DFT results

Within DFT-PBEsol, Ti2SiN [P63/mmc] is found to have a density of states within about 0.2 eV of the Fermi level of 0.359 states/eV per atom, a shear modulus (Hill average) of 124.0 GPa, a Young's modulus (Hill average) of 307.0 GPa, an elastic constant C11 of 313.8 GPa, an elastic constant C12 of 114.2 GPa and an elastic constant C13 of 134.7 GPa.
Pd2Si3 [P63/mmc] (under uniaxial strain of +2.4% in the [0001] direction) was studied in DFT-r2SCAN, where its mean transverse strain equals -0.875 %.
Within DFT-r2SCAN, AgTe2S [Cm] is found to have a lattice constant a of 8.163 Å, a lattice constant b of 3.887 Å, a lattice constant c of 7.188 Å, a density of 6.112 g/cm³, a mean distance to the nearest neighbour of 2.535 Å and a β of the conventional cell of 109.7 °.
Within PET-OMAD-S+D3(BJ) (machine-learned potential), HfSeH2 [R-3m] is found to have a volume of 11.7 Å³ per atom.
CsNa2SbS4 [I-42m] was studied in DFT-r2SCAN (remark: doubtful), where its hole mass (harmonic mean over directions) equals 2.129 m_e.
Within DFT-HSE06, Sn2AgMgSr [I-4m2] (under uniaxial strain of -1.5% in the [001] direction) (remark: without LO-TO splitting) is found to have a highest zone-center phonon of 237 cm⁻¹.
Within DD-PBE0, PtZr2S4Se2 [P3m1] is found to have a calculated smallest direct gap of 1.505 eV.
InIr3 [Pm-3m] (at the lattice parameters of Pt3In) was studied in DFT (LDA), where its calculated band gap equals 0.00 eV.
Sc2PC [R-3m] was studied in DFT-PBEsol, where its elastic constant C13 equals 89.40 GPa, its elastic constant C33 equals 186.2 GPa, its elastic constant C44 equals 86.85 GPa, its Drude plasma energy (mean over directions) equals 4.875 eV, its Drude plasma energy (in the basal plane) equals 5.863 eV and its resistivity times mean free path, ρλ (mean over directions) equals 14.76 10⁻¹⁶ Ω m².
Ga3AlAsSb3 [Pmm2] was studied in DFT-PBEsol, where its transverse speed of sound in a polycrystal equals 2.527 km/s and its elastic Debye temperature equals 278.4 K.
Pb4Zn2S3Se3 [C2/m] was studied in HSE12s+SOC (remark: doubtful: the gap is so narrow that the bands may be crossed or inverted), where its calculated band gap equals 0.06 eV.
Within QSGW, NbSrNO2 [P4mm] (+4.5% [100]/[001] shear strain) is found to have a calculated smallest direct gap of 4.190 eV. When unstrained NbSrNO2 (alloy, I4/mcm) is measured, the band gap is 1.9 eV (optical absorption edge).
Within DFT-HSE06, PdSn2 [Fm-3m] (-1.5% uniaxial strain along [001]) is found to have a calculated band gap of 0.00 eV. Experiment gives unstrained PdSn2 (phase not stated) a band gap of 0 eV (a metal, no gap).
PdRh [P-3m1] was studied in DFT-r2SCAN, where its phonon-limited resistivity at 300 K equals 16.3 μΩ cm.
Sc6CoPtCu4 [C2/m] was studied in DFT (LDA) (remark: doubtful: it includes the strain energy of another functional's geometry), where its formation energy equals -0.44 eV per atom.
Within DFT-PBEsol, AuCuSr4 [P4/mmm] (remark: without LO-TO splitting) is found to have a highest zone-center phonon of 126 cm⁻¹.
Within DFT (LDA), InPd2Au [P4/mmm] is found to have a lowest optical phonon at the zone centre (negative if imaginary) of 103.7 cm⁻¹.
V6N [P-31m] was studied in DFT-HSE06, where its volume equals 12.1 Å³ per atom.
Al4CO4 [Cmc21] (under uniaxial strain of +2.25% in the [001] direction) was studied in CHGNet 0.3.0 (machine-learned potential), where its energy relative to the unstrained cell equals 1.706 meV/atom and its uniaxial stress, positive in tension equals 1.953 GPa.
LiCa2SbO [P4/mmm] was studied in r2SCAN+D3(BJ), where its hole mass (harmonic mean over directions) equals 0.137 m_e.
PbBaF6 [R-3] was studied in PBEsol+D3(BJ), where its calculated smallest direct gap equals 3.382 eV.
Within DFT-r2SCAN, B3P2Sb [P3m1] is found to have a shear modulus (Hill average) of 126.1 GPa, a Young's modulus (Hill average) of 290.7 GPa, an elastic constant C11 of 310.7 GPa, an elastic constant C12 of 58.61 GPa, an elastic constant C13 of 39.38 GPa and an elastic constant C33 of 361.2 GPa.
SrGaB2S2O4 [P-1] was studied in DFT-r2SCAN, where its mean distance from S to its nearest neighbour equals 1.938 Å.
Within PET-MAD-S 1.6 (machine-learned potential), InAlPdBa [R3m] is found to have a shear modulus (Hill average) of 21.74 GPa, a Young's modulus (Hill average) of 57.21 GPa, an elastic constant C11 of 93.30 GPa, an elastic constant C12 of 42.39 GPa, an elastic constant C13 of 36.08 GPa and an elastic constant C33 of 61.89 GPa.